Simulation summary

Crystal & Space group & Case & Method & Result & lab value \\
\hline
ZnGa2GeN4 & I-42m & temperature: 300, grain: 20 & r²SCAN & largest principal value of the r2SCAN BTE lattice thermal conductivity tensor at room temperature 91.99 W/mK; average lattice thermal conductivity κ$_L$ at room temperature without isotope scattering (Boltzmann transport equation, r2SCAN) 98.09 W/mK; four-phonon scattering rate of heat-carrying phonons normalized to their total rate at room temperature (Boltzmann equation, r2SCAN functional) 3.4 %; r2SCAN BTE mean free path Λ$_{50}$ at 50% thermal conductivity accumulation at room temperature 354.2 nm; r2SCAN phonon thermal conductivity in the a direction at room temperature from Boltzmann transport theory 86.92 W/mK; b-axis lattice thermal conductivity at room temperature from the Boltzmann transport equation with r2SCAN 86.92 W/mK & - \\
tetragonal BeMgS$_2$ & I$\bar{4}$2d & - & r²SCAN & r2SCAN electronic dielectric constant 4.36 & - \\
monoclinic Bi$_5$K$_{11}$O$_{12}$ & Cm & element: Bi & a learned potential, harmonic, on a structure that the potential relaxed and DFT didn't & lowest zone-center optical phonon frequency (MLIP, imaginary shown as negative) 44 cm-1; highest zone-centre mode wavenumber from an ML force field neglecting LO/TO splitting 602 cm-1; lowest phonon frequency at cell-doubling wavevectors from a machine-learning potential (negative if imaginary) 31 cm-1; imaginary soft-mode frequency from an ML potential (most negative value, 0 if none) 0 cm-1; maximum phonon frequency (machine-learning potential) 612 cm-1; average phonon frequency from a machine-learning interatomic potential 214 cm-1 & - \\
rhombohedral Ga$_2$ZnO$_4$ & R$\bar{3}$ & (10$\bar{1}$0) face & r²SCAN & surface energy γ 1.04 J m-2 & - \\
monoclinic V$_2$P$_2$O$_7$ & P2$_1$/c & - & r2SCAN+U & G-modulus 69 GPa; Young's modulus of elasticity 176 GPa & - \\
cubic Ni$_3$Hg$_2$TeO$_8$ & P4$_3$32 & - & r2SCAN+U & volume 12.4 Å3/atom & - \\
trigonal BaGeSi & P3m1 & - & DD-RSH-CAM with spin-orbit coupling & theoretical DD-RSH-CAM direct–fundamental gap difference E$_g$,dir − E$_g$ 0.13 eV & - \\
tetragonal MgLa$_2$B$_2$O$_7$ & P$\bar{4}$2$_1$m & - & HSE06 & E$_{form}$ -3.10 eV/atom & - \\
Ruddlesden–Popper Ti$_2$Sr$_3$O$_7$ & I4/mmm & - & r²SCAN & clamped-ion dielectric permittivity ε(∞) 4.90; lowest Γ-point optical vibrational wavenumber 85 cm-1; maximum zone-center phonon frequency with LO-TO splitting 743 cm-1; lowest IR-active phonon frequency 93 cm-1; birefringence in the static limit 8.24 & electronic permittivity 4.7 (powder, infrared reflectivity fit) \\
Mg2Rh2B & Immm & - & r2SCAN, for its lowest face & E$_{surf}$ 1.20 J m-2; workfunction ϕ 3.23 eV & - \\
rhombohedral NbHfC$_2$ & R$\bar{3}$m & - & r²SCAN & G-modulus 208 GPa; Young's modulus of elasticity 501 GPa & - \\
cubic In$_6$LaCa & Fm$\bar{3}$m & - & r²SCAN & width of the energy window where the principal components of Re ε differ in sign 0.00 eV; metric chroma (C*) 3; CIELAB L* 91; a* (redness/greenness) -1; CIE 1976 colour parameter b* 3; lowest principal plasma energy 5.75 eV & - \\